First-principles data

According to r2SCAN+rVV10, Ge substituting for Si in SrSiO3 [Pna2_1] (substitution level 1/8) has a substitution energy of 3.80 eV.
According to r2SCAN+D3(BJ)+SOC, Pt substituting for Ir (6-fold site) in intermetallic La3Ir7Pd2 [C2/m] (substitution level 1/21) has a mean density of states in a window of roughly ±0.4 eV centred on EF of 0.732 states/eV per atom.
At the HISS level, ordered Sc0.6Ga0.4N [Immm] shows a calculated minimum vertical band gap of 2.768 eV.
According to TM, Hf2ZrTiAsS7 [P1] (far pair) (remark: doubtful: it includes the strain energy of another functional's geometry) has an E_int of the pair (< 0 for attraction) of -0.441 eV.
At the r2SCAN level, the calcium platinum palladium boride Ca3Pt6PdB2 [C2/m] shows a mean density of states in a window of roughly ±0.4 eV centred on EF of 0.245 states/eV per atom.
At the PBEsol level, the calcium magnesium sulfide Ca2MgS3 [P-3m1] shows a stiffness matrix element C13 of 40.91 GPa, a stiffness matrix element C33 of 118.5 GPa, a stiffness matrix element C44 of 47.71 GPa, a Hill-averaged Poisson ratio of 0.236, an aggregate compressional wave velocity VP of 6.759 km s⁻¹ and an isotropic aggregate VS of 3.973 km s⁻¹.
According to r2SCAN+rVV10, intermetallic MgNi(10-10) [P6_3/mmc] (film thickness 12.9 Å) has a mean density of states in a window of roughly ±0.2 eV centred on EF of 0.609 states/eV per atom.
According to MACE-MPA-0 (machine-learned potential), Au substituting for Rh in intermetallic TiRhCo2 [P4/mmm] (substitution level 1/8) has a substitution energy of 0.55 eV.
According to r2SCAN+SOC, Sc substituting for Y in intermetallic YRuAl11 [C2/m] (substitution level 1/4) (remark: doubtful: it includes the strain energy of another functional's geometry) has a substitution energy of 0.78 eV.
At the r2SCAN level, intermetallic YScPt(10-10) [P-62m] (film thickness 12.2 Å) shows a γ_surf of 1.31 J/m2.
At the BEEF-vdW level, MgNiPd3Ag4 [Imm2] shows a formation energy of -0.11 eV per atom.
According to LDA, intermetallic UAu2Sn [R-3m] has a mean density of states in a window of roughly ±0.4 eV centred on EF of 1.877 states/eV per atom and a maximum site-projected spin moment of 1.917 μ_B.
At the r2SCAN level, the zirconium tantalum oxide ZrTaO4 [P2_1/c] shows a formation energy of -3.20 eV per atom.
According to GW (G0W0@r2SCAN), a neutral vacant S site (site 3 of 3) in magnesium lead sulfide MgPb4S5 [Immm] (30-atom host supercell) has a calculated width of the largest electronic gap close to EF of 0.999 eV and a calculated HOMO-LUMO gap of 0.999 eV.
At the rev-vdW-DF2 level, Mo substituting for In in InSiTe3 [P-31m] (substitution level 1/6) (remark: doubtful: the moment doesn't fit the electron count, so bands are partly filled on this k-mesh) shows a net spin magnetic moment per cell of 2.494 μ_B and a maximum site-projected spin moment of 1.913 μ_B.
At the r2SCAN level, the francium yttrium lutetium sulfide Fr3YLu2S6 [C2/m] shows an isotropic aggregate VS of 2.151 km s⁻¹ and a θD^el of 231.1 K.
According to HSE06, intermetallic Hf2PdNi3Al2(11-20) [P3m1] (film thickness 8.2 Å) has a mean density of states in a window of roughly ±0.2 eV centred on EF of 0.439 states/eV per atom.
According to HSE03, a (110) slab of intermetallic MgMnAu2 (t ≈ 9 Å, outermost Mg atoms replaced with Al) has an E_vac − EF of 4.48 eV.
At the HISS level, Pb2Sr2NaB3N6 [Fmmm] shows a hole conductivity effective mass (directional harmonic mean) of 0.501 m_e, a Voigt–Reuss–Hill shear modulus of 44.09 GPa, an E_Hill of 112.5 GPa, a Hill-averaged Poisson ratio of 0.276, an aggregate compressional wave velocity VP of 5.014 km s⁻¹ and an isotropic aggregate VS of 2.788 km s⁻¹.
At the HSE06 level, a neutral H interstitial in ZnAcPO [R-3m] (32-atom host supercell) shows a calculated width of the largest electronic gap close to EF of 1.211 eV and a calculated HOMO-LUMO gap of 0.000 eV.
At the SevenNet-l3i5 (machine-learned potential) level, Bi substituting for S (site 1 of 2) in TaS2 [R-3m] (1 in 16) (remark: doubtful: it includes the strain energy of another functional's geometry) shows a substitution energy of 1.80 eV.
According to TM, Pt substituting for Ru in RuB [P-6m2] (1 in 18) (remark: doubtful: it includes the strain energy of another functional's geometry) has a substitution energy of 0.87 eV.
At the HSE06 level, HfNb2WN4 [P-6m2] shows a mean density of states in a window of roughly ±0.4 eV centred on EF of 0.290 states/eV per atom.
As measured, TiPd3 (Pm-3m) has a volume of 13.94 Å³/atom (diffraction). According to MACE-MPA-0 (machine-learned potential), L12 TiPd3 [Pm-3m] has an average volume per atom of 15.1 A^3/atom.